Sn$_{4}$Ge$_{9}$Si$_{3}$ [Cm, no. 8] by MACE-MPA-0 (machine-learned potential) → shear modulus (Hill average) 27.09 GPa, Young's modulus (Hill average) 70.57 GPa, Poisson's ratio (Hill average) 0.302, Vickers hardness (empirical estimate) 4.091 GPa, longitudinal speed of sound in a polycrystal 4.402 km/s, transverse speed of sound in a polycrystal 2.343 km/s
MnHfO$_{3}$ [R3c, no. 161] by SevenNet-l3i5 (machine-learned potential) → shear modulus (Hill average) 69.55 GPa, Young's modulus (Hill average) 183.4 GPa, elastic constant C11 275.3 GPa, elastic constant C12 137.7 GPa, elastic constant C13 121.2 GPa, elastic constant C33 220.1 GPa
wurtzite CdSe [P63mc] by PET-OMAD-S (machine-learned potential) → shear modulus (Hill average) 14.21 GPa, Young's modulus (Hill average) 39.02 GPa, elastic constant C11 70.72 GPa, elastic constant C12 44.69 GPa, elastic constant C13 37.22 GPa, elastic constant C33 82.01 GPa; vs measured: shear modulus = 15.29 GPa (polycrystal, 295 K, from pulse-echo speeds of sound), Young's modulus = 42.17 GPa (polycrystal, 295 K, from pulse-echo speeds of sound), C11 = 74.6 GPa (hexagonal, 298 K, ultrasound), C12 = 46.09 GPa (single crystal, 298 K), C13 = 39.3 GPa (single crystal, 298 K), C33 = 84.51 GPa (wurtzite, single crystal, 298 K, adiabatic)
CuPt-ordered InGaP$_{2}$ by GFN1-xTB (tight binding) → shear modulus (Hill average) 32.54 GPa, Young's modulus (Hill average) 84.63 GPa, elastic constant C11 116.4 GPa, elastic constant C12 47.98 GPa, elastic constant C13 43.31 GPa, elastic constant C33 135.0 GPa
Pb$_{2}$TiSnO$_{6}$ [I4mm, no. 107] by MACE-MPA-0 (machine-learned potential) → shear modulus (Hill average) 17.53 GPa, Young's modulus (Hill average) 48.86 GPa, elastic constant C11 204.4 GPa, elastic constant C12 48.55 GPa, elastic constant C13 47.46 GPa, elastic constant C33 74.02 GPa
Al$_{2}$AsSb [P3m1, no. 156] by PET-OMAD-S+D3(BJ) (machine-learned potential) → shear modulus (Hill average) 29.28 GPa, Young's modulus (Hill average) 75.92 GPa, elastic constant C11 101.5 GPa, elastic constant C12 45.02 GPa, elastic constant C13 36.01 GPa, elastic constant C33 123.3 GPa
TaSi$_{4}$C$_{5}$ [Imm2, no. 44] by MACE-MPA-0 (machine-learned potential) → shear modulus (Hill average) 102.4 GPa, Young's modulus (Hill average) 259.1 GPa
Ta$_{4}$VN$_{5}$ [P-6m2, no. 187] by PET-OMat-S (machine-learned potential) → shear modulus (Hill average) 212.1 GPa, Young's modulus (Hill average) 524.4 GPa, elastic constant C11 625.0 GPa, elastic constant C12 178.2 GPa, elastic constant C13 157.0 GPa, elastic constant C33 754.7 GPa
wurtzite magnesium oxide [P6$_{3}$mc, no. 186] by rigid-ion Morse (force field) → shear modulus (Hill average) 28.03 GPa, Young's modulus (Hill average) 77.78 GPa, elastic constant C11 171.6 GPa, elastic constant C12 116.5 GPa, elastic constant C13 103.4 GPa, elastic constant C33 109.0 GPa; vs measured: MgO (Fm-3m): shear modulus = 130.2 GPa (experimental value quoted from Sinogeikin and Bass); MgO (cubic, Fm-3m): Young's modulus = 320 GPa
MgBe$_{2}$As$_{2}$ [P-3m1, no. 164], in the unit cell of MgBe$_{2}$P$_{2}$ by CHGNet 0.3.0 (machine-learned potential) → shear modulus (Hill average) 12.21 GPa, Young's modulus (Hill average) 35.12 GPa, elastic constant C11 112.4 GPa, elastic constant C12 93.21 GPa, elastic constant C13 83.07 GPa, elastic constant C33 111.3 GPa
LaSb2As3 [P-6m2] by PET-OMAD-S (machine-learned potential) → shear modulus (Hill average) 25.06 GPa, Young's modulus (Hill average) 66.46 GPa, elastic constant C11 79.26 GPa, elastic constant C12 54.09 GPa, elastic constant C13 49.33 GPa, elastic constant C33 115.0 GPa
YCd$_{4}$BiO$_{4}$ [P4/mmm, no. 123] by DFT-PBE → shear modulus (Hill average) 20.01 GPa, Young's modulus (Hill average) 54.71 GPa, elastic constant C11 98.29 GPa, elastic constant C12 82.20 GPa, elastic constant C13 46.14 GPa, elastic constant C33 86.28 GPa
BaZrO3 [Cmmm], on the lattice of PbZrO3 by DFT-PBEsol → shear modulus (Hill average) 100.5 GPa, Young's modulus (Hill average) 252.0 GPa, Poisson's ratio (Hill average) 0.254, longitudinal speed of sound in a polycrystal 6.925 km/s, transverse speed of sound in a polycrystal 3.978 km/s; vs measured: unstrained BaZrO3 (Pm-3m): shear modulus = 97.2 GPa (polycrystal, 96% dense, 298 K), Young's modulus = 240.5 GPa (polycrystal, 96% dense, 298 K), Poisson's ratio = 0.31
Hg$_{2}$Cd$_{4}$Se$_{5}$Te [P3m1, no. 156] by SevenNet-l3i5 (machine-learned potential) → shear modulus (Hill average) 12.06 GPa, Young's modulus (Hill average) 32.96 GPa, elastic constant C11 57.83 GPa, elastic constant C12 36.34 GPa, elastic constant C13 29.04 GPa, elastic constant C33 67.21 GPa
KGdCr$_{2}$O$_{6}$ [P4/mmm, no. 123] by PET-OMat-S (machine-learned potential) → shear modulus (Hill average) 61.16 GPa, Young's modulus (Hill average) 162.2 GPa, elastic constant C11 182.3 GPa, elastic constant C12 150.7 GPa, elastic constant C13 110.4 GPa, elastic constant C33 305.1 GPa
W$_{2}$MoSi$_{6}$ [C222, no. 21] by MACE-MPA-0 (machine-learned potential) → shear modulus (Hill average) 187.4 GPa, Young's modulus (Hill average) 466.1 GPa, Poisson's ratio (Hill average) 0.244, longitudinal speed of sound in a polycrystal 7.973 km/s, transverse speed of sound in a polycrystal 4.642 km/s, elastic Debye temperature 645.3 K